Simulation summary

1. Cd₂Pb₂SSe₂Te in Amm2: HSE06 calculated E_g 1.43 eV
2. lanthanum trifluoride in P6₃/mmc, uniaxial strain ε = -2% along [0001]: GW (G0W0 from PBEsol) calculated E_g 10.69 eV; vs experiment: unstrained LaF3 (P-3c1): band gap 10.0 eV (approximate)
3. Sr₂Cu₂MgO₂Se₂ in I4/mmm, at p = 16 GPa: HSE06 calculated E_g 3.08 eV
4. Sr₂P₂O₅ in Immm, lattice parameters set to Sr₂B₂O₅ values: PBEsol calculated E_g 0.00 eV
5. SrCrO₂ in P4/mmm, -1% (100) biaxial strain: optPBE-vdW calculated E_g 0.00 eV
6. CdMgSeTe in Pmn2₁, lattice parameters set to HgMgSeTe values: LC-ωPBE calculated E_g 6.58 eV
7. lutetium monotelluride in P6₃/mmc: BEEF-vdW calculated E_g 0.00 eV
8. silver metavanadate in C2/m: r2SCAN calculated E_g 1.72 eV
9. BaAg₂Ga₃ in P6/mmm: v2-sregTM calculated E_g 0.00 eV
10. SnGeSeTe in R3m, -1% biaxial strain in the (10-10) plane: r2SCAN calculated E_g 0.41 eV
11. Ba2SnGeO6 in P4/mmm: r2SCAN+rVV10 calculated E_g 0.88 eV
12. Hf₄Ru₃Co in Pmmm: r2SCAN calculated E_g 0.00 eV
13. C₄Br₂F₆Te in C2/c, at p = 1.5 GPa: vdW-DF2 calculated E_g 2.53 eV
14. Sn₆H₁₈F₂N₂Pd in C2/m: GW (G0W0 from PBE) calculated E_g 3.83 eV
15. Ba₂AgAu₄Sb₃ in P-4m2: rSCAN calculated E_g 0.00 eV
16. germanium monosulfide in Imma, at p = 6 GPa: MS-B86bl calculated E_g 0.15 eV; vs experiment: GeS (orthorhombic layered, Pnma) at ambient pressure: band gap 1.69 eV (80 K, optical absorption)
17. C₂H₄S₂ in Pna2₁, at p = 3 GPa: HISS calculated E_g 3.22 eV
18. CuSn₃O₄ in P4mm, +2% biaxial (001) strain at constant perpendicular cell length: vdW-DF calculated E_g 0.00 eV
19. SrCu₂SiS₄ in I-4: evGW0@r2SCAN calculated E_g 2.41 eV; vs experiment: SrCu2SiS4 (trigonal): band gap 3.04 eV
20. GdCu2 in Imma, -1.5% biaxial strain in the (001) plane: HSE06 calculated E_g 0.00 eV
21. AgAlS2 in P42/m: HSE06 calculated E_g 4.11 eV; vs experiment: AgAlS2 (I-42d): band gap 3.13 eV (single crystal, room-temperature gap)
22. LiSr₂AgP₂ in Pmmn: HSE06 calculated E_g 1.46 eV
23. HNiOCl in Cm, spins parallel: M06-SX calculated E_g 5.14 eV
24. molybdenum diarsenide in Cmc2₁, +2% biaxial (001) strain at constant perpendicular cell length: SCAN calculated E_g 0.00 eV; vs experiment: unstrained MoAs2 (C2/m): band gap 0 eV (a metal, no gap)